DFT results

Ti3N4 (space group Cmmm) / r²SCAN / bulk modulus 228 GPa [measured: Ti3N4 (I-43d): bulk modulus = 290 GPa (X-ray P-V equation of state in a diamond anvil cell)]
Na2CuV2O8 (space group P21) / r²SCAN+U / bulk modulus 35 GPa